compound, case, method, result, lab value
24R-silicon carbide, -, HSE06 hybrid DFT, optical permittivity ε_opt 6.44; refractive index n 2.54; optical anisotropy Δn 0.026; normal-incidence reflectance below the band gap 0.189; α_e 3.18 Å³ per formula unit, "SiC (24-layer polytype, R3m): size of the birefringence 0.0369 (doped, at 584 nm, interference fringes in a prism); SiC (phase not stated): electronic permittivity 6.7 (approximate); SiC (α, 6H, P63mc): refractive index 2.67"
clinopyroxene NaCrGe2O6, 600 K, r2SCAN+U, κ_lat (a axis) 2.1 W m⁻¹ K⁻¹; b-direction phonon thermal conductivity k_ph 2.4 W m⁻¹ K⁻¹; phonon thermal conductivity parallel to c 3.0 W m⁻¹ K⁻¹, -